Calculated properties

In3AlGaAs5 (Cm); PBEsol; minimum first-shell distance around Al: 2.453 Å; maximum first-shell bond length around aluminum: 2.483 Å
ZrPtSe4, freestanding sheet; BLYP; E_vac − E_CBM: 4.72 eV
NbW2MoS8 (P3m1), +2% biaxial strain in the (0001) plane; PBE+D3(BJ) (remark: doubtful); near-Fermi-level density of states (DOS, window half-width ≈ 0.4 eV): 0.190 states/eV per atom
KBe2BO3F2 (R32); HSE06@PBE; theoretical direct band gap: 8.034 eV [measured: optical gap 8.45 eV (UV absorption edge)]
monoclinic BiTaSe4 (Cm, #8), ε_biax = +1% in the (100) plane; PBE+D3(BJ); length of lattice vector a: 12.35 Å; b: 3.656 Å; c: 6.847 Å; mass density: 7.718 g/cc; mean nearest-neighbour (NN) spacing: 2.630 Å; minimum first-shell distance around Se: 2.508 Å
cubic RuRhAl2 (Fm-3m, #225); PBE (remark: without LO-TO splitting); top zone-centre optical mode: 331 cm⁻¹
hexagonal TiCoSi (P-62m, #189), ε_biax = -3% in the (0001) plane; PBE; theoretical VBM–CBM gap: 0.00 eV
gamma-germanium monotelluride, (001) biaxial strain, ε∥ = +2%, ε⊥ = 0; rev-vdW-DF2; energy relative to the unstrained structure: 5.235 meV/atom; avg. in-plane stress (+ = tension): 1.499 GPa